Computed values

Calculations on LaBiOS2 [P4/nmm] with r2SCAN+rVV10 yield a hole effective mass in the heaviest direction of 8.54 m₀, a splitting between the top two valence bands at the VBM of 0.14 eV, a smallest splitting between the lowest and next conduction bands near the conduction band minimum of 0.00 eV, a smallest energy separation to the next band among states near the valence band maximum of 0.00 eV and a mean effective mass m* of the heavier charge carrier of 0.24 m₀. With r2SCAN+rVV10, we obtain for orthorhombic ZnBe$_2$I$_4$Br$_2$ [Ibam, orthorhombic] an enthalpy of formation of -0.79 eV/atom. Calculations on ZnGa2SiP4 [I-42m] with r2SCAN, of the electrons alone, at long wavelengths yield a birefringence magnitude of 0.008 and an optical refractive index of 3.069. With r2SCAN+D4, we obtain for AuOBr [P21/c] a crystal density of 7.88 g cm⁻³ and a ΔE vs. competing phases of 35 meV/atom. With r²SCAN, we obtain for Li2MgIrSi [R3m] a volume per atom of 14.2 Å³ per atom. With HSE06, we obtain for hexagonal GaTeCl [P6$_3$mc, hexagonal] a calculated E$_{gap}$ of 2.49 eV. With r²SCAN, we obtain for rhombohedral Pd$_4$Al$_3$Si [R3, rhombohedral] a flat-surface solar absorptance of 47 %, a plasmonic quality factor −ε$_1$/ε$_2$ at 633 nm of 0.00, an optical reflectivity at a wavelength of 633 nm of 50 %, a daylight transmittance at a film thickness of 10 nm of 22 % and a reflectance contrast between polarisations at 633 nm of 3 points. Calculations on orthorhombic Ta$_2$W$_5$Ru [Fmmm, orthorhombic] (wavelength: 633, thickness: 10) with PBE, from the optical spectrum yield an ω$_p$,intra of 4.91 eV. Calculations on tetragonal Mg$_2$CdIn [I4/mmm, tetragonal] with r²SCAN yield a magnetization M of 0.00 μB per atom. Calculations on rhombohedral MgZnO$_2$ [R-3m, rhombohedral] with r²SCAN yield a crystal density of 5.31 g cm⁻³, a ΔE vs. competing phases of 51 meV/atom and a cohesive energy of the solid of 4.47 eV/atom. In experiments on CuBS2 (I-42d), the band gap is 3.61 eV (powder, UV-Vis diffuse reflectance). With HSE06, we obtain for chalcopyrite CuBS$_2$ a calculated E$_{gap}$ of 2.74 eV. With HSE06, we obtain for rhombohedral Lu$_2$(BO$_3$)F$_3$ [R32, rhombohedral] a calculated E$_{gap}$ of 7.41 eV.